First-principles data

According to GGA-PBEsol, LiNO3 (No. 167) has a crystallographic density D$_x$ of 2.424 g cm⁻³, a mean nearest-neighbour distance of 1.435 Å, a lattice parameter a of 4.688 Å, a lattice parameter c of 14.89 Å and an average of the 6 shortest interatomic distances from the Li site of 2.132 Å. In experiments on LiNO3 (R-3c), the density is 2310 kg/m³ (solid near melting temperature) and a = 4.692, c = 15.22 Å.
According to GGA-PBEsol, Ti3Pt (Pm-3n) has a D(E) averaged from about 0.2 eV below to about 0.2 eV above E$_F$ of 1.230 states/eV per atom, an arithmetic mean of the Voigt and Reuss shear moduli of 64.59 GPa, a modulus of elasticity (Hill average) of 172.3 GPa, a C11 of 275.8 GPa, a C12 of 120.8 GPa and a C44 of 57.16 GPa.
According to GGA-PBE, Cu has a bulk modulus B$_0$ of 139 GPa. Measurements on Cu (Fm-3m) find a bulk modulus of 138 GPa (fcc).
According to GGA-PBEsol, B$_2$AsSb (P-4m2, No. 115) has a volume per atom of 16 A^3/atom.
At the HSEsol level, AlSb (F-43m) shows a computed lowest direct band-gap energy E$_{dir}$ of 2.302 eV. When AlSb (F-43m) is measured, the smallest direct gap is 2.22 eV (300 K).
At the GGA-PBEsol level, MgCdBeS$_3$ (magnesium cadmium beryllium sulfide) (P3m1, No. 156) shows a bulk modulus B$_0$ of 66 GPa.
At the PET-OMat-S (machine-learned potential) level, the Ir-Cu-Al compound IrCuAl$_2$ (P4/mmm, No. 123) shows an arithmetic mean of the Voigt and Reuss shear moduli of 64.23 GPa, a modulus of elasticity (Hill average) of 169.9 GPa, a C11 of 237.2 GPa, a C12 of 110.4 GPa, a C13 of 142.8 GPa and a C33 of 174.6 GPa.
According to PET-OMat-S (machine-learned potential), cubic SrCl$_2$ (+1% (001) biaxial strain) has a volume per atom of 30 A^3/atom. When unstrained SrCl2 (Fm-3m) is measured, the volume is 28.30 Å³/atom (diffraction).